DFT results

| crystal | symmetry | theory | cell volume per atom [A^3/atom] | measured |
|---|---|---|---|---|
| orthorhombic Al3CsSb2Sn | Ama2 | r²SCAN | 32.5 | - |
| cubic N8NbZr7 | Fm-3m | r²SCAN | 11.9 | - |
| orthorhombic Ag3Cd3In | Ama2 | GGA-PBEsol | 18.9 | - |
| hexagonal Au2Hg3La | P6/mmm | r²SCAN | 23.4 | - |
| monoclinic AgAlHg2Te4 | Pc | r2SCAN+rVV10 | 32.4 | - |
| CdAl4P4S | I-4 | r²SCAN | 21.3 | - |
| orthorhombic BiCs4NiP3Pd | Amm2 | r²SCAN | 33.8 | - |
| cubic AgO3Sb | Pn-3 | r²SCAN | 13.9 | AgO3Sb (Fd-3m): volume 13.44 Å³/atom (298 K, diffraction) |
| tetragonal Ag3SbTe4 | I-42m | r²SCAN | 33.2 | - |
| tetragonal Ac4Bi2O3 | P4_2/nnm | r2SCAN+rVV10 | 27.6 | - |
| cubic AsCo7 | Fm-3m | r²SCAN | 11.2 | - |
| hexagonal KLiSn2Te3 | P6_3mc | r2SCANh | 32.4 | - |